{"compound": "Ag3P", "space_group": "Pmm2", "method": "DFT (r2SCAN)", "density [g/cm3]": 8.613, "mean NN distance [Å]": 2.801, "lattice constant a [Å]": 2.895, "lattice parameter b [Å]": 4.620, "unit-cell parameter c [Å]": 5.111, "mean bond length between the P site and its 12 nearest neighbours [Å]": 2.891}
{"compound": "tetragonal potassium scandium titanium oxide (KScTi2O6)", "space_group": "P4/mmm, #123", "system": "same cell size and shape as KScNb2O6", "method": "hybrid DFT (HSE06)", "theoretical minimum vertical band gap [eV]": 3.173}
{"compound": "δ′-Ti2N", "space_group": "I41/amd", "method": "AM05", "D(E) averaged from about 0.2 eV below to about 0.2 eV above EF [states/eV per atom]": 0.418}
{"compound": "Eu2Y3Co5Ga", "space_group": "Cmcm", "method": "PBE+U", "total magnetic moment per atom [μ_B/atom]": 1.03}
{"compound": "gray tin (Sn)", "method": "DFT-PBE", "V/N [Å³/atom]": 36.9, "observed": "volume 34.19 Å³/atom (diffraction)"}
{"compound": "monoclinic In3BAs4", "space_group": "Pm, #6", "system": "+3% axial strain in the [010] direction", "method": "DFT-PBE", "V/N [Å³/atom]": 25.5}
{"compound": "rhombohedral Pd-Au-Al compound PdAuAl4", "space_group": "R-3m, #166", "system": "at 2.5 GPa", "method": "DFT-PBEsol", "D(E) averaged from about 0.2 eV below to about 0.2 eV above EF [states/eV per atom]": 0.340}
{"compound": "cubic Cu-Ag-Sn compound CuAg2Sn", "space_group": "Fm-3m, #225", "method": "DFT-PBE", "minimum optical phonon frequency ω_min at the Γ point (imaginary modes negative) [1/cm]": 80.08}